Computed values

When CaCuP₂O₇ (space group #14) is calculated with DFT-r2SCAN, the ΔHf is -2.42 eV/atom.
When Cr₂GaC (space group #194) is calculated with rVV10, the ΔHf is -0.05 eV/atom.
We ran DFT-HSE06 on cubic ZrW₂O₈ (space group #198) and found that its ΔHf is -2.52 eV/atom.
When perovskite NaMnF₃ is calculated with revPBE, the ΔHf is -2.46 eV/atom.
When Ca₄PrO(BO₃)₃ (space group #8) is calculated with HSEsol, the ΔHf is -3.13 eV/atom.
As measured, OsO4 (C2/c) has a formation enthalpy of -394.1 kJ/mol (yellow, 298 K). We ran DFT-PBE on OsO4 (space group C2/c) and found that its ΔHf is -1.03 eV/atom.
As measured, ScAu (Pm-3m) has a formation enthalpy of -152 kJ/mol. We ran DFT-HSE06 on ScAu (space group #221) and found that its ΔHf is -0.82 eV/atom.
When TlSe-type TlInSe₂ is calculated with HSEsol, the ΔHf is -0.61 eV/atom.
Measurements on NbNi3 (Pmmn) find a formation enthalpy of -0.33 eV per atom (give or take 0.049, by calorimetry). We ran optB86b-vdW on δ-NbNi₃ and found that its ΔHf is -0.33 eV/atom.
When kesterite Cu₂ZnGeSe₄ is calculated with PBE0, the ΔHf is -0.51 eV/atom.
We ran B3LYP on BaMnO₃ (space group #186) and found that its ΔHf is -2.48 eV/atom.
We ran r2SCAN0 on natrotantite (Na₂Ta₄O₁₁) and found that its ΔHf is -3.03 eV/atom.
We ran r2SCAN0 on K₂Mg(CO₃)₂ (space group #166) and found that its ΔHf is -2.08 eV/atom.
We ran HSE06, corrected for spin-orbit coupling on EuOs4Sb12 (space group Im-3) and found that its ΔHf is -0.24 eV/atom.
Measurements on CoGa3 (P42/mnm) find a formation enthalpy of -117.6 kJ/mol, or -0.3047 eV/atom (powder, 298 K, direct synthesis calorimetry). We ran DFT-r2SCAN on CoGa₃ (space group #136) and found that its ΔHf is -0.19 eV/atom.
When WAl₄ (space group #8) is calculated with vdW-DF2, the ΔHf is -0.18 eV/atom.